Calculated properties

Heusler AlNi<sub>2</sub>Ti by EAM (force field) (remark: without LO-TO splitting) -> ω<sub>max</sub>(Γ) 261 cm-1
LiI (P-3m1, #164), ε = +1% along [1-100], all other strain components zero by rev-vdW-DF2 -> minimum optical phonon frequency ω<sub>min</sub> at the Γ point (imaginary modes negative) 47.13 cm-1
W<sub>6</sub>B<sub>3</sub>C (Amm2, #38) by HSE06 -> ΔE<sub>f</sub> -0.04 eV/atom
Ca3Sc4O9 (R-3) by PBEsol -> directionally averaged hole effective mass (harmonic mean) 1.133 m₀, VRH shear modulus G 65.58 GPa, modulus of elasticity (Hill average) 170.9 GPa, elastic stiffness c11 247.0 GPa, elastic stiffness c12 106.5 GPa
fergusonite LaNbO4 (C2/c), +1.2% biaxial strain in the (001) plane by PBEsol -> static k value 25.7 [experiment: unstrained LaNbO4 (C2/c): static permittivity 19.3 (microwave dielectric ceramic)]
Zn<sub>3</sub>Cu<sub>2</sub>Rh (P4/mmm, #123) by HSE06 (remark: doubtful: it includes the strain energy of another functional's geometry) -> ΔE<sub>f</sub> -0.28 eV/atom
AlAu<sub>5</sub>In (P4/mmm, #123) by r²SCAN -> mean atomic volume 18.4 Å3/atom
Ca₆SeSTe₄ (C2/m) by HSE06 -> calculated energy gap 2.27 eV
Al<sub>7</sub>Ag (Fm-3m, #225) by vdW-DF3-opt1 -> mean atomic volume 16.4 Å3/atom
stannite-type SnZnCu<sub>2</sub>S<sub>4</sub>, +2.25% axial strain in the [100] direction by N12 -> mean atomic volume 19.6 Å3/atom [experiment: unstrained SnZnCu2S4 (I-4): volume 20.02 Å³/atom (293 K, diffraction)]
V<sub>3</sub>Ba<sub>2</sub>O<sub>9</sub> (P2<sub>1</sub>, #4) by r²SCAN -> minimum optical phonon frequency ω<sub>min</sub> at the Γ point (imaginary modes negative) 46.61 cm-1
CsN<sub>3</sub> (R-3m, #166) by mBEEF (remark: doubtful) -> directionally averaged hole effective mass (harmonic mean) 2.769 m₀
TaRb<sub>2</sub>SI<sub>5</sub> (I4mm, #107), with the lattice vectors of Rb<sub>2</sub>TaSBr<sub>5</sub> by r²SCAN -> calculated energy gap 0.73 eV
TiSiC2 (R3m), at 4.5 GPa by r²SCANh -> calculated lowest direct bandgap 2.232 eV
TiGeO<sub>4</sub> (P2<sub>1</sub>2<sub>1</sub>2, #18) by PBEsol -> minimum optical phonon frequency ω<sub>min</sub> at the Γ point (imaginary modes negative) 161.5 cm-1, isotropic average of the lattice thermal conductivity tensor at 300 K 9.091 W/(m K), average κ<sub>L</sub> at 300 K (isotopically pure) 9.186 W/(m K)
WTiMo2S8 (P-6m2) by GFN1-xTB (tight binding) (remark: doubtful: it relaxed to a cell whose proportions differ from the given one's by over 8%; without LO-TO splitting) -> ω<sub>max</sub>(Γ) 439 cm-1
CdZn3S2Se2 (R3m), on the lattice of MgZn3S2Se2 by r²SCAN -> calculated lowest direct bandgap 1.378 eV
Sn6Si3Ge (R3m) by HSE06 -> mean atomic volume 28.9 Å3/atom
HfSb<sub>2</sub> (I4/mcm, #140) by HSE06 -> mean atomic volume 23.6 Å3/atom [experiment: HfSb2 (Pnnm): volume 24.00 Å³/atom (diffraction)]
Hf<sub>4</sub>C<sub>3</sub>N (Cmmm, #65) by r²SCAN+SOC -> DOS near E<sub>F</sub> (about ±0.2 eV) 0.150 states/eV per atom
B4N3P (Cm) by r²SCAN -> directionally averaged hole effective mass (harmonic mean) 0.309 m₀
RbPdO6Br (P312) by r²SCAN -> static k value 8.2
InKO<sub>2</sub> (P6<sub>3</sub>/mmc, #194), biaxially strained by -1% in the (11-20) plane by N12 -> elastic strain energy 1.965 meV atom⁻¹, average of the two in-plane principal stresses (tension taken as positive) -1.900 GPa
tetragonal YOF by HSE06 -> calculated energy gap 6.63 eV [experiment: YOF (R-3m): band gap 7.2 eV (powder)]